First-principles data

Li2ScMnSe4 (space group P2/m)
functional: PBEsol+DMFT
largest screened d-shell local moment in the paramagnetic phase: 4.013 μB
maximum instantaneous local moment of a d shell: 4.126 μB

ZnMoO4 (space group I41/a), at 12 GPa
functional: r2SCAN meta-GGA
remark: without LO-TO splitting
maximum zone-center phonon frequency (no LO-TO splitting): 882 cm-1
experiment: ZnMoO4 (P2/c) at ambient pressure: highest zone-centre phonon 878 cm⁻¹ (powder, FT-Raman)

Y-Ag-Cu-In compound YAgCuIn (space group F-43m)
functional: DFT-LDA
density of states within about 0.2 eV of the Fermi energy: 0.339 states/eV per atom
mean magnitude of the group velocity on the Fermi surface: 7.161 10⁵ m/s

Mg2STe (space group R3m), +3% biaxial strain in the (0001) plane
functional: r2SCAN meta-GGA
calculated Eg: 2.19 eV

Ta-W-Mo compound TaW2Mo2 (space group I4/mmm)
functional: EAM (force field)
second-order elastic constant C44: 123.5 GPa
Poisson's ratio (Hill): 0.304
speed of sound (longitudinal, polycrystalline): 5.318 km s⁻¹
polycrystalline transverse sound velocity: 2.822 km s⁻¹
Debye temperature from elastic constants: 371.4 K

ordered BeSiP0.5Sb1.5 (space group C2)
functional: r2SCAN+D4
volume per atom: 22.2 Å3/atom

barium gallium niobium oxide (Ba2GaNbO6) (space group Fm-3m)
functional: r2SCAN meta-GGA
remark: doubtful
electron band mass: 1.72 m_e

MgLa2YN (space group P4/mmm)
functional: AM05
lowest zone-centre optic mode frequency (negative when imaginary): 84.26 cm-1

Rh-Al compound RhAl3 (space group Cmcm)
functional: r2SCAN meta-GGA
volume per atom: 14.4 Å3/atom

zirconium copper germanide (ZrCu2Ge) (space group Fm-3m)
functional: WC
heat of formation: -0.14 eV/atom

lanthanum lutetium oxide (LaLuO3) (space group P-6m2)
functional: HSE06 hybrid DFT
calculated minimum direct band gap: 3.493 eV
experiment: LaLuO3 (Pnma): optical gap 5.6 eV (at an unstated temperature, on a single crystal)

AlB2-type MnB2 (space group P6/mmm), +3.38% shear strain between [0001] and [11-20]
functional: DFT (PBEsol)
density of states within about 0.4 eV of the Fermi energy: 0.273 states/eV per atom
ω_max(Γ) of the simulation cell: 903.3 cm-1
ΔE vs. the undeformed cell: 4.071 meV atom⁻¹
shear stress τ: 5.208 GPa